DFT results

We ran PBE+D3(BJ) on a sheet of 1T-TiTe2 [P-3m1] (2 layers) and found that its E_vac − EF is 4.82 eV. Measurements on TiTe2 (1T-CdI2 type, P-3m1) find a work function of 5.5 eV ((001) face, very-low-energy electron diffraction).
We ran PBE+D3(BJ) on a 2D form of ZrSnS2Se2 [P2/m] (2-layer) and found that its E_vac − EF is 6.11 eV.
When the (10-11) surface of AuInSn [R-3m] (8.0 Å film) is calculated with PBE+D3, the E_vac − EF is 4.10 eV.
When the (010) surface plane of Hf3CN2 [Immm] (slab thickness = 4.6 Å) is calculated with PBEsol, the E_vac − EF is 2.13 eV.